When the (001) facet of barium cuprate (Cmcm) is calculated with DFT (r2SCAN), the surface energy is 0.76 J/m2.
When CaMg8Ga4 (I4/mmm) is calculated with r2SCAN+rVV10, the elastic shear modulus is 27 GPa and the Young's modulus E is 69 GPa.
When an isolated La solute atom in ScTiN2 (R-3m) is calculated with DFT (r2SCAN), the heat of solution of lanthanum on the scandium sublattice is 0.61 eV, the solution energy of La on the Sc site at saturation is 2.65 eV and the volume change per La atom substituting for Sc is 13.5 Å^3.
When the (112) facet of CuGeAs2 (I-42d) is calculated with DFT (r2SCAN), the surface energy is 0.68 J/m2.
We ran hybrid DFT (HSE06) on Ge5As2Te8 (P-3m1) and found that its calculated E_g^dir is 0.34 eV and its calculated band gap including spin-orbit coupling is 0.10 eV.
We ran DFT-LDA on the (210) surface of Mo5Cr4 (I4/mmm) (no spin) and found that its surface energy is 3.58 J/m2.
When the (101) facet of potassium strontium orthovanadate (P212121) is calculated with DFT (r2SCAN), the surface energy is 0.57 J/m2.
When Be2GeSiP4 (I-4) is calculated with DFT (r2SCAN), the ionisation energy of a hydrogen-like donor is 44.9 meV, the donor Bohr radius is 15.5 Å and the effective static dielectric constant seen by a point charge is 10.3.
We ran DFT (r2SCAN) on Li6Mn2O7 (P-1) and found that its bulk modulus is 114 GPa.
We ran HSEsol on La3CuGeSe7 (P63) and found that its V/N is 24.9 A^3/atom. Measurements on it find a volume of 25.46 Å³/atom (diffraction).
We ran DFT (r2SCAN) on Pd5Pt4 (I4/mmm) and found that its ρ is 15.91 g/cm³, its energy relative to competing phases is 52 meV per atom, its cohesive energy E_c is 4.79 eV/atom and its density of states at the Fermi energy is 1.41 per eV per atom.
We ran DFT (r2SCAN) on CaNi2Ge (P63/mmc) and found that its calculated band-gap energy is 0.00 eV.
When skutterudite LaOs4Sb12 is calculated with r2SCAN+rVV10, the V/N is 23.9 A^3/atom.
We ran r2SCAN+rVV10 on the (10-14) facet of Y2AsS (R-3m) and found that its surface energy is 0.89 J/m2.
We ran DFT (r2SCAN) on AuAl (Pnma) and found that its bulk modulus is 116 GPa.
We ran hybrid DFT (HSE06) on BiScTe3 (P2/m) and found that its calculated band-gap energy is 0.84 eV.